Simulation summary

Within HSE06 hybrid DFT, NbSeI3 in P2/c is found to have a theoretical least direct gap of 1.58 eV.
layered LiCoO2 in R-3m was studied in HSE06 hybrid DFT, where its theoretical least direct gap equals 4.33 eV.
Pd2BrCl3 in P-1 was studied in HSE06 hybrid DFT, where its theoretical least direct gap equals 2.27 eV.
Cs2WO4 in P-3m1 was studied in HSE06 hybrid DFT, where its theoretical least direct gap equals 6.17 eV.
CuPa2O6 in P21/c was studied in r2SCAN meta-GGA, where its theoretical least direct gap equals 1.48 eV.
Within HSE06 hybrid DFT, KNi2AlO6 in P-31m is found to have a theoretical least direct gap of 3.47 eV.
Within HSE06 hybrid DFT, Tl2Ag2HfSe4 in P4_2/mcm is found to have a theoretical least direct gap of 2.54 eV.
Within HSE06 hybrid DFT, MgClF in P2_13 is found to have a theoretical least direct gap of 7.17 eV.
Cs2ZrSe3 in Cmcm was studied in HSEsol, where its theoretical least direct gap equals 2.09 eV and its density equals 4.51 g/cm³.
BiMnAsO6 in P312 was studied in r²SCAN+U, where its theoretical least direct gap equals 2.30 eV.
Within HSE06 hybrid DFT, CuNi3O4 in Pm-3m is found to have a theoretical least direct gap of 1.65 eV.
Lu3Hf4Nb3O20 in P-1 was studied in r²SCANh, where its theoretical least direct gap equals 4.99 eV, its density equals 8.85 g/cm³ and its energy above competing phases equals 20 meV/atom.
Cu2SiSe3 in Cc was studied in HSE06 hybrid DFT, where its theoretical least direct gap equals 1.45 eV.
Within HSE06 hybrid DFT, TlAlSi2Te5 in P1 is found to have a theoretical least direct gap of 1.36 eV.
Measurements on I (Cmce) find a band gap of 1.3 eV. I in Cmcm was studied in HSE06 hybrid DFT, where its theoretical least direct gap equals 2.03 eV.
Na2S in Pmm2 was studied in HSE06 hybrid DFT, where its theoretical least direct gap equals 2.13 eV.
Within HSE06 hybrid DFT, AgBiSe2 in P-3m1 is found to have a theoretical least direct gap of 1.37 eV.
RbMnHfF7 in Cm was studied in r²SCAN+U, where its theoretical least direct gap equals 4.27 eV.
GeNBr in Pca2_1 was studied in HSE06 hybrid DFT, where its theoretical least direct gap equals 3.99 eV, its density equals 4.05 g/cm³ and its energy above competing phases equals 2 meV/atom.
Within DFT (PBE), Ca3Mg2N3I in R3m is found to have a theoretical least direct gap of 1.31 eV.
K35F37 in P-1 was studied in HSE06 hybrid DFT, where its theoretical least direct gap equals 2.80 eV.
Within r2SCAN meta-GGA, Sr2Mn2O5 in Pbam is found to have a theoretical least direct gap of 1.63 eV.
Within HSE06 hybrid DFT, Na3Ag2Cu(CN)6 in C2/m is found to have a theoretical least direct gap of 3.86 eV.
Within HSE06 hybrid DFT, AgSi2P3 in Imm2 is found to have a theoretical least direct gap of 0.35 eV.
Within HSE06 hybrid DFT, NaVWO6 in P312 is found to have a theoretical least direct gap of 3.37 eV.
LiV2O3(OH) in P2_1/m was studied in r²SCAN+U+rVV10, where its theoretical least direct gap equals 1.34 eV.
Within HSE06 hybrid DFT, FeO in I-4m2 is found to have a theoretical least direct gap of 1.32 eV.
Experimentally, CaTiO3 (Pnma) has a density of 4.1 g/cm³ (293 K). Experimentally, CaTiO3 (orthorhombic perovskite, Pnma) has a smallest direct gap of 3.5 eV (Gamma-Gamma, approximate). Within HSE06 hybrid DFT, CaTiO3 in P4/mbm is found to have a theoretical least direct gap of 3.71 eV and a density of 4.06 g/cm³.
Within HSE06 hybrid DFT, NiSe4S2Br2 in P-1 is found to have a theoretical least direct gap of 1.91 eV.
Within HSE06 hybrid DFT, LiOsWO6 in R3 is found to have a theoretical least direct gap of 1.03 eV and a density of 7.94 g/cm³.
AgTcCl6 in C2 was studied in HSE06+D3, where its theoretical least direct gap equals 0.77 eV and its density equals 3.89 g/cm³.
Within r²SCANh, LiYOTe in P4/nmm is found to have a theoretical least direct gap of 3.28 eV, a theoretical band gap with spin-orbit coupling of 2.45 eV, a density of 5.14 g/cm³ and an energy above competing phases of 45 meV/atom.